DFT results

Within LDA, Al2Se2Te [R3m] (on the lattice of Ga2Se2Te) is found to have a density of states within about 0.2 eV of the Fermi level of 0.195 states/eV per atom.
Within PBEsol, YMnCo [Imma, orthorhombic] is found to have a density of states within about 0.2 eV of the Fermi level of 1.036 states/eV per atom, a spin polarisation near the Fermi level of -9.19 % and a largest spin moment on one atom of 2.165 μB.
CaMgTi2P4 [P4/mmm, tetragonal] was studied in WC, where its density of states within about 0.2 eV of the Fermi level equals 0.335 states/eV per atom.
YbCrMnBi2 [P3m1] was studied in PBE (remark: 4f moments left out), where its density of states within about 0.2 eV of the Fermi level equals 0.489 states/eV per atom, its spin polarisation near the Fermi level equals -52.64 % and its largest spin moment on one atom equals 3.874 μB.
CuSe [Fm-3m, cubic] was studied in TPSS, where its density of states within about 0.2 eV of the Fermi level equals 0.508 states/eV per atom and its mean Fermi velocity equals 8.366 10⁵ m/s.
Within PBEsol, PtMn [R-3m, rhombohedral] (remark: not the ground state) is found to have a density of states within about 0.2 eV of the Fermi level of 1.014 states/eV per atom, a mean Fermi velocity of 3.665 10⁵ m/s, a spin polarisation near the Fermi level of 11.02 %, a shear modulus (Hill average) of 61.72 GPa, a Young's modulus (Hill average) of 165.9 GPa and a largest spin moment on one atom of 3.543 μB. Measurements on PtMn (P4/mmm) find an ordered moment of 4.3 μB (powder, for Mn, 295 K, neutron diffraction).
PtAgCu4 [Pm, monoclinic] (at the lattice parameters of NiAgCu4) was studied in PBEsol, where its density of states within about 0.2 eV of the Fermi level equals 0.305 states/eV per atom.
CuBr2 [C2/m] was studied in PBE+D3(BJ), where its density of states within about 0.2 eV of the Fermi level equals 0.657 states/eV per atom and its mean Fermi velocity equals 3.571 10⁵ m/s.